Task: estimate the MACE-MPA-0 (machine-learned potential) result for Ca2HfPbO6 (P4/mmm).
Answer: atomic volume 14.5 A^3/atom

Q: What does DFT-PBEsol give for ZrTi7Si8 (Amm2) (-0.8% biaxial strain in the (100) plane)?
A: The maximum first-shell Si–neighbour separation r$_{max}$ is 3.075 Å and the strain perpendicular to the (100) plane is 0.755 %.

Task: estimate the GFN1-xTB (tight binding) result for W2S3Se (P-3m1) (P-3m1 order with 5% unlike pairs) (remark: doubtful: it relaxed to a cell whose proportions differ from the given one's by over 8%).
Answer: theoretical smallest valence-to-conduction band gap at the same k-point 1.909 eV

Task: estimate the DFT-PBE result for Al3InP4 (P-43m).
Answer: atomic volume 22.1 A^3/atom

Q: What does HSE06@PBE give for monoclinic SnWO$_5$ (Cc, monoclinic) (6 GPa)?
A: The theoretical VBM–CBM gap is 3.39 eV.

Q: What does DFT-PBEsol give for Sr2HfSnO6 (P4/mmm)?
A: The atomic volume is 13.6 A^3/atom.

Q: What does DFT-r2SCAN give for cubic CeOS (F-43m, cubic)?
A: The hole eff. mass (directional harmonic avg.) is 1.233 m_0.

Q: What does DFT-r2SCAN give for hexagonal TiMoN$_2$ (P-6m2, hexagonal) ((0001) biaxial strain, ε = -0.5%)?
A: The strain perpendicular to the (0001) plane is 0.466 %.

Task: estimate the DFT-PBEsol result for orthorhombic Y$_2$Sc$_3$Al$_2$InN$_8$ (Pmm2, orthorhombic).
Answer: CBM effective mass 0.32 m_0

Q: What does PET-OMat-S (machine-learned potential) give for monoclinic Sn$_2$HfGeN$_4$ (Cm, monoclinic) (uniaxial strain ε = +2.25% along [100])?
A: The energy relative to the unstrained structure is 3.303 meV/atom and the tension-positive uniaxial stress is 2.929 GPa.

Q: What does DFT-HSE06 give for monoclinic KO$_3$Cl (P2$_1$/m, monoclinic)?
A: The theoretical smallest valence-to-conduction band gap at the same k-point is 7.190 eV.
Experiment gives it a band gap of 8.0 eV (reflection and photoemission yield spectra).

Task: estimate the DFT-PBEsol result for In2AlSb3 (P-3m1).
Answer: ΔH$_f$ 0.01 eV atom⁻¹

Q: What does MACE-MPA-0 (machine-learned potential) give for tetragonal BeTeO$_4$ (I-4, tetragonal)?
A: The ΔH$_f$ is -1.55 eV atom⁻¹.

Q: What does r²SCAN+rVV10 give for orthorhombic AuO$_2$ (Fmmm, orthorhombic) ((001) biaxial strain, ε = +3%)?
A: The atomic volume is 16.1 A^3/atom.

Task: estimate the DFT-PBE result for monoclinic CrMn$_3$O$_8$ (C2/m, monoclinic) (+1.6% [001] uniaxial strain, lateral dimensions fixed).
Answer: average nearest-neighbor distance 1.898 Å, shortest center-to-vertex distance in the Cr coordination polyhedron 1.906 Å and maximum first-shell Cr–neighbour separation r$_{max}$ 1.920 Å

Q: What does DFT-PBE give for tetragonal Be$_2$RuPt (P4/mmm, tetragonal) (+1.2% [100]/[001] shear strain)?
A: The average DOS within approximately ±0.2 eV of the Fermi level is 0.622 states/eV per atom, the mean Fermi speed is 4.765 10⁵ m/s, the energy relative to the unstrained structure is 0.498 meV/atom and the shearing stress (τ) is 1.206 GPa.

Task: estimate the PBE+U result for orthorhombic EuCu$_2$Zn$_3$ (Pnma, orthorhombic).
Answer: theoretical E$_g$ sampled on the k-grid (possibly larger than the full-zone gap, set to 0 when less than 0.1 eV) 0.00 eV

Task: estimate the DFT (LDA) result for Hf2Ti2TaN5 (R3m).
Answer: ΔH$_f$ -2.23 eV atom⁻¹

Q: What does PBE+D3 give for cubic LaAlO$_3$ ((001) biaxial strain, ε = -0.75%)?
A: The theoretical smallest valence-to-conduction band gap at the same k-point is 3.540 eV.
As measured, unstrained LaAlO3 (rhombohedral perovskite, R-3c) has a band gap of 5.5 eV (single crystal, 300 K, VUV optical absorption).

Q: What does DFT-PBE give for rhombohedral ZrTiGe$_2$ (R-3m, rhombohedral) (uniaxial strain ε = -0.8% along [0001])?
A: The average strain perpendicular to the loading direction is 0.347 %.

Task: estimate the GFN1-xTB (tight binding) result for orthorhombic Mo₂ReS₈Ti (Imm2) (remark: doubtful: it relaxed to a cell whose proportions differ from the given one's by over 8%).
Answer: K$_0$ 52 GPa

Task: estimate the DFT-PBEsol result for monoclinic HfVSe$_4$ (P2$_1$/c, monoclinic).
Answer: density ρ 7.079 g/cm³, average nearest-neighbor distance 2.490 Å, a-axis lattice constant 6.680 Å, unit cell dimension b 6.421 Å, c 6.598 Å and angle β between the conventional lattice vectors a and c 115.3 °

Task: estimate the DFT-PBEsol result for trigonal HfMoTiN$_3$ (P3m1, trigonal).
Answer: average DOS within approximately ±0.2 eV of the Fermi level 0.505 states/eV per atom

Q: What does DFT-PBE give for w-BAs?
A: The theoretical VBM–CBM gap is 1.13 eV.
In experiments on BAs (cubic (zinc blende), F-43m), the band gap is 1.82 eV (single crystal, 300 K, UV-visible absorption).

Task: estimate the DFT-PBE result for tetragonal In$_4$GaPAs$_4$ (I4mm, tetragonal).
Answer: ΔH$_f$ -0.02 eV atom⁻¹

Q: What does PBE0 give for InBN2 (P3m1)?
A: The theoretical VBM–CBM gap is 2.65 eV.

Task: estimate the SevenNet-0 (machine-learned potential) result for LuSc3Ga2Al2O12 (R3) (+2.4% uniaxial strain along [0001], other dimensions held) (remark: without LO-TO splitting).
Answer: highest Γ-point phonon frequency 679 cm^-1

Task: estimate the vdW-DF-cx result for cubic V$_4$Ni$_4$SnSi$_3$ (P-43m, cubic).
Answer: theoretical VBM–CBM gap 0.00 eV

Q: What does EAM (force field) give for L12 Au3Ni (Pm-3m) (at 4 GPa)?
A: The wavenumber of the lowest-lying optical phonon at the Brillouin zone centre (negative if imaginary) is 87.47 cm^-1.

Task: estimate the r²SCAN+SOC result for hexagonal ThAu$_2$ (P6/mmm, hexagonal) (1.5 GPa).
Answer: theoretical VBM–CBM gap 0.00 eV

Task: estimate the HSE06@PBE result for MgCdSSe (Pmm2).
Answer: theoretical smallest valence-to-conduction band gap at the same k-point 2.406 eV

Q: What does DFT-PBE give for ZnSe?
A: The atomic volume is 23.5 A^3/atom.
In the lab, ZnSe (F-43m) shows a volume of 22.55 Å³/atom (diffraction).